r²SCAN run on LiCu3 in P63/mmc, (10-11) surface finished: surface energy γ = 1.3 J/m2
r2SCAN+rVV10 run on HgTe2 in #154 finished: magnetization M = 0.0 μB/atom
GGA-PBEsol run on MoGeSb in P4/nmm finished: computed E_gap = 0.0 eV
a Pourbaix diagram (r2SCAN, with tabulated energies of ions and oxides) run on K5Na24 in #217, pH: 0 finished: Gibbs free energy relative to the stable Pourbaix phases at 0.34 V and pH 0 = 3.46 eV atom⁻¹, atomic fraction lost to dissolution or gas evolution at pH 0 and 0.34 V (excluding O and H) = 100 %, PBR based on oxygen-containing solid products (pH 0, 0.34 V) = 0.0
r2SCAN+rVV10 run on K2Na2Bi2Si2O7(CO3)2 in C2 finished: magnetization M = 0.0 μB/atom
r2SCAN+rVV10 run on LiCuSnTe2 in #62, (100) slab finished: surface energy γ = 0.3 J/m2
r²SCAN run on Co4GaAl3 in #229 finished: transport spin polarization (negative if minority spins dominate) = 0.00 %, ωp,min over all directions = 4.25 eV, intraband plasma frequency maximised over crystal directions = 4.25 eV, ρλ = 19.1 10⁻¹⁶ Ω m², ρ0λ along the optimal transport axis = 19.1 10⁻¹⁶ Ω m², ρλ figure of merit along the least favorable axis = 19.1 10⁻¹⁶ Ω m²
r2SCAN+rVV10 run on B4AsP3 in #186 finished: shear modulus of elasticity = 165 GPa, modulus of elasticity in tension = 371 GPa
r²SCAN run on CuGaCl4 in #82 finished: self-trapped hole (STH) binding energy = 0.32 eV, ε_STH − ε_VBM = 0.76 eV
r²SCAN run on Sc2GaTe in #141, (001) slab finished: surface energy γ = 0.2 J/m2
r²SCAN run on silicon carbide in #4 finished: bulk modulus = 221 GPa; vs experiment: SiC (phase not stated): bulk modulus = 226 GPa (ceramic, ultrasonic pulse-echo)
r2SCANh run on SrMg7Zn16N16 in #164 finished: ΔEf = -0.3 eV atom⁻¹